First-principles data

Compound, Symmetry, Case, Functional, Remark, Result, expt.
lanthanum ruthenium silicide (LaRuSi2), Cmcm, constrained to the LaFeSi2 lattice, r2SCAN, -, electronic DOS in a window of about ±0.2 eV centered on the Fermi energy 0.468 states/eV per atom, -
magnesium lanthanum cobalt oxide (MgLa2CoO6), R-3, +0.8% [0001] uniaxial strain, optB86b-vdW, -, electronic DOS in a window of about ±0.2 eV centered on the Fermi energy 0.566 states/eV per atom; electron spin polarization in an energy window around EF -99.79 %; largest local spin magnetic moment μ_spin 0.734 μ_B, -
terbium telluride (TbTe), Fm-3m, (110) in-plane biaxial strain of -2%, LDA (VWN), -, electronic DOS in a window of about ±0.2 eV centered on the Fermi energy 7.382 states/eV per atom; average Fermi velocity 0.463 10⁵ m/s; electron spin polarization in an energy window around EF -94.59 %; largest local spin magnetic moment μ_spin 5.609 μ_B, -
Cd4Bi2O, I4/mmm, -, vdW-DF, -, electronic DOS in a window of about ±0.2 eV centered on the Fermi energy 0.328 states/eV per atom, -
Sc4Pd3Zn intermetallic, P4/mmm, -, BEEF-vdW, doubtful, electronic DOS in a window of about ±0.2 eV centered on the Fermi energy 0.754 states/eV per atom, -
L10 NiFe, P4/mmm, -, LDA, -, electronic DOS in a window of about ±0.2 eV centered on the Fermi energy 0.732 states/eV per atom; average Fermi velocity 4.038 10⁵ m/s; electron spin polarization in an energy window around EF -29.43 %; largest local spin magnetic moment μ_spin 2.478 μ_B, "NiFe (alloy, Fm-3m): ordered moment = 2.6 μB (for Fe, neutron diffuse scattering)"
calcium gold antimonide (CaAu4Sb2), R-3m, -, r2SCAN, -, electronic DOS in a window of about ±0.2 eV centered on the Fermi energy 0.203 states/eV per atom, -
CrPt4 intermetallic, I4/m, -, PBEsol, not the ground state, electronic DOS in a window of about ±0.2 eV centered on the Fermi energy 1.276 states/eV per atom; electron spin polarization in an energy window around EF 11.12 %; largest local spin magnetic moment μ_spin 1.457 μ_B, -
TmTlTe2, R-3m, -, PBEsol, not the ground state, electronic DOS in a window of about ±0.2 eV centered on the Fermi energy 2.490 states/eV per atom; average Fermi velocity 0.772 10⁵ m/s; electron spin polarization in an energy window around EF -85.83 %; largest local spin magnetic moment μ_spin 1.472 μ_B, -
YSn2N3, I4/mmm, -, r2SCAN, -, electronic DOS in a window of about ±0.2 eV centered on the Fermi energy 0.273 states/eV per atom, -
copper bismuth manganese selenide (Cu2BiMnSe4), I-42m, constrained to the Cu2InMnSe4 lattice, MS-PBEl, -, electronic DOS in a window of about ±0.2 eV centered on the Fermi energy 0.309 states/eV per atom; electron spin polarization in an energy window around EF 84.88 %; largest local spin magnetic moment μ_spin 3.942 μ_B, -
TaFeGa5, P4/mmm, -2.25% biaxial strain in the (001) plane, rSCAN, "doubtful: the k-mesh, or the interpolation on it, may be too coarse", electronic DOS in a window of about ±0.2 eV centered on the Fermi energy 0.404 states/eV per atom, -
HfTaW2Ge2, P4mm, on the lattice of HfTaV2Ge2, MS-B86bl, -, electronic DOS in a window of about ±0.2 eV centered on the Fermi energy 0.489 states/eV per atom, -
fluorite-type AuIn2, -, -, HSE06, "doubtful: the k-mesh, or the interpolation on it, may be too coarse", electronic DOS in a window of about ±0.2 eV centered on the Fermi energy 0.305 states/eV per atom; average Fermi velocity 13.85 10⁵ m/s, -
Y2Ni2Ga3 intermetallic, C2/m, "+4.5% shear, axes [010] and [001]", LDA, -, electronic DOS in a window of about ±0.2 eV centered on the Fermi energy 0.702 states/eV per atom, -
CsBe4Bi3 intermetallic, P4/mmm, -, LDA (VWN), -, electronic DOS in a window of about ±0.2 eV centered on the Fermi energy 0.070 states/eV per atom, -
Hf3Se2Te4, P-3m1, -, optB88-vdW, -, electronic DOS in a window of about ±0.2 eV centered on the Fermi energy 0.237 states/eV per atom, -
W4GeC2As, P-6m2, -, AM05, -, electronic DOS in a window of about ±0.2 eV centered on the Fermi energy 0.489 states/eV per atom, -
Mg5NiIn, P4/mmm, -0.75% biaxial strain in the (001) plane, PBEsol, -, electronic DOS in a window of about ±0.2 eV centered on the Fermi energy 0.399 states/eV per atom; mean in-plane normal stress in the tension-positive convention -0.301 GPa, -
IrCu4, Immm, on the lattice of IrNi4, r2SCAN, -, electronic DOS in a window of about ±0.2 eV centered on the Fermi energy 0.634 states/eV per atom, -
zirconium boride (Zr2B3), Cmcm, -, LDA, -, electronic DOS in a window of about ±0.2 eV centered on the Fermi energy 0.396 states/eV per atom, -
CrIrPd6 intermetallic, P4/mmm, -, LDA, -, electronic DOS in a window of about ±0.2 eV centered on the Fermi energy 1.428 states/eV per atom; electron spin polarization in an energy window around EF 20.51 %; largest local spin magnetic moment μ_spin 2.809 μ_B, -
fct CoPt, -, -, OFR2, -, electronic DOS in a window of about ±0.2 eV centered on the Fermi energy 0.918 states/eV per atom; average Fermi velocity 4.244 10⁵ m/s; electron spin polarization in an energy window around EF -57.96 %; largest local spin magnetic moment μ_spin 1.932 μ_B, "ordered moment = 1.7 μB (for Co, on a powder)"
LuFeGa5 intermetallic, P4/mmm, -, r2SCAN, -, electronic DOS in a window of about ±0.2 eV centered on the Fermi energy 0.408 states/eV per atom, -
WIn2OF5, I4mm, -, r2SCAN, "doubtful: the average over energy may be far from the value at the Fermi level itself, and can even change the other way", electronic DOS in a window of about ±0.2 eV centered on the Fermi energy 0.607 states/eV per atom, -
HfZr4In intermetallic, Cmmm, -, r2SCAN, -, electronic DOS in a window of about ±0.2 eV centered on the Fermi energy 1.062 states/eV per atom, -
YHg2Al2, I4/mmm, -, HSE06, -, electronic DOS in a window of about ±0.2 eV centered on the Fermi energy 0.218 states/eV per atom; arithmetic mean of the Voigt and Reuss shear moduli 45.66 GPa; aggregate Young's modulus Y (VRH) 116.1 GPa; second-order elastic constant C11 136.4 GPa; second-order elastic constant C12 59.48 GPa; second-order elastic constant C13 50.34 GPa, -
TaPtS2Se2, P2/m, -, HSE06+D3(BJ), -, electronic DOS in a window of about ±0.2 eV centered on the Fermi energy 0.322 states/eV per atom, -
hafnium nickel silicide (HfNi2Si2), I4/mmm, -, vdW-DF2, -, electronic DOS in a window of about ±0.2 eV centered on the Fermi energy 0.536 states/eV per atom, -
Pd4AuCuSn2 intermetallic, Pmmm, -4.5% biaxial (001) strain at constant perpendicular cell length, r2SCAN, -, electronic DOS in a window of about ±0.2 eV centered on the Fermi energy 0.486 states/eV per atom; strain-induced change in total energy 79.64 meV atom⁻¹; mean in-plane normal stress in the tension-positive convention -20.05 GPa, -
V2Ta2Mo3 intermetallic, C2/m, -, SCAN+rVV10, doubtful: the cell isn't fully relaxed, electronic DOS in a window of about ±0.2 eV centered on the Fermi energy 0.718 states/eV per atom, -
potassium technetium chloride (KTcCl6), R-3m, "+2.25% shear, axes [1-100] and [11-20]", PBEsol, -, electronic DOS in a window of about ±0.2 eV centered on the Fermi energy 1.299 states/eV per atom; strain-induced change in total energy 0.080 meV atom⁻¹; shear stress τ 0.059 GPa, -